PBEsol run on InGa2Sb3 (No. 44), biaxial ε∥ = -2%, (001) plane finished: calculated band-gap energy = 0.00 eV
PBEsol run on Ru3Cu2NiAl6 (No. 65) finished: cell volume per atom = 12.9 Å3/atom
r²SCAN run on A15 Ta3Si finished: cell volume per atom = 16.6 Å3/atom
PBE run on SnCdTe2, sheet, on the lattice of SnGeTe2 finished: work function φ = 4.30 eV
SevenNet-l3i5 (machine-learned potential) run on ordered InP0.5As0.5 (No. 160) (remark: without LO-TO splitting) finished: highest-frequency Γ mode without LO–TO splitting = 314 cm⁻¹
WC run on Mg6S5Se (No. 156) (remark: doubtful: it includes the strain energy of another functional's geometry) finished: ΔHf = -1.40 eV atom⁻¹
PBE run on RuCuNi (No. 156) finished: ρ = 9.939 g/cc, average nearest-neighbor distance ⟨dNN⟩ = 2.538 Å, lattice parameter a = 2.614 Å, unit-cell parameter c = 6.307 Å, average Cu-site bond length (12 nearest neighbors) = 2.614 Å
RPBE run on YAl2GaN4 (No. 65), biaxial ε∥ = +4.5%, (010) plane finished: directionally averaged hole effective mass (harmonic mean) = 0.717 mₑ
PET-OMat-S (machine-learned potential) run on Li2NiP2O7 (Imma) finished: frequency of the lowest Γ-point optical mode (negative values denote imaginary frequencies) = 78.27 cm⁻¹
PBE+D3(BJ) run on W3VS7Se (No. 156), biaxial ε∥ = -2%, (0001) plane finished: magnetic moment = 0.05 μB/atom
PET-OMat-S (machine-learned potential) run on hexagonal-diamond Ge (No. 194), biaxial ε∥ = +3.6%, (10-10) plane finished: frequency of the lowest Γ-point optical mode (negative values denote imaginary frequencies) = 57.62 cm⁻¹
PBE run on PbZrO3 (Pm-3m), on the lattice of PbTiO3 finished: calculated Eg (direct) = 2.468 eV
PBEsol run on YNbCu2Si4 (P4mm) finished: ρ = 5.650 g/cc, average nearest-neighbor distance ⟨dNN⟩ = 2.511 Å, lattice parameter a = 3.632 Å, unit-cell parameter c = 9.387 Å, average Nb-site bond length (12 nearest neighbors) = 2.766 Å
GW (G0W0 from LDA) run on wurtzite CuCl finished: calculated band-gap energy = 1.56 eV; vs experimental value: CuCl (F-43m): band gap 3.4 eV
LAK run on zinc-blende HgS finished: isotropic aggregate VP = 3.231 km s⁻¹, speed of sound (shear waves, polycrystal) = 1.468 km s⁻¹, Debye temperature from elastic wave velocities = 162.9 K; vs experimental value: HgS (cinnabar, P3121): longitudinal speed of sound 2.4 km/s, transverse speed of sound 1.27 km/s; HgS (phase not stated): Debye temperature 152 K (calorimetric, extrapolated to 0 K)
PET-OMat-S (machine-learned potential) run on FeCo3Ni2 (No. 156) finished: GH = 82.93 GPa, VRH-averaged elastic modulus E = 208.9 GPa, elastic constant C11 = 279.3 GPa, elastic constant C12 = 114.8 GPa, elastic constant C13 = 59.56 GPa, elastic constant C33 = 281.7 GPa
optB88-vdW run on GaS (No. 194), starting prototype: NiAs finished: cell volume per atom = 19.3 Å3/atom
PBEsol run on In3Al3N4As2 (P3m1), -0.75% biaxial strain in the (0001) plane finished: cell volume per atom = 16.6 Å3/atom
rev-vdW-DF2 run on WVSe2Te2 (No. 187) finished: magnetic moment = 0.16 μB/atom
GFN1-xTB (tight binding) run on Sn6N (P-31c) finished: cell volume per atom = 17.6 Å3/atom
CHGNet 0.3.0 (machine-learned potential) run on Sc2O3 (No. 160), under uniaxial strain of -2.4% in the [11-20] direction finished: strain-induced change in total energy = 2.723 meV/atom, uniaxial stress (+ tensile, − compressive) = -2.796 GPa
CHGNet 0.3.0 (machine-learned potential) run on MgV2O4 (No. 141) finished: cell volume per atom = 11.3 Å3/atom; vs experimental value: MgV2O4 (Fd-3m): volume 10.66 Å³/atom (diffraction)
PBEsol run on HfZrN (No. 65), under uniaxial strain of +2% in the [010] direction finished: cell volume per atom = 15.6 Å3/atom
PBE run on KInBr2 (P-3m1) finished: ΔHf = -1.27 eV atom⁻¹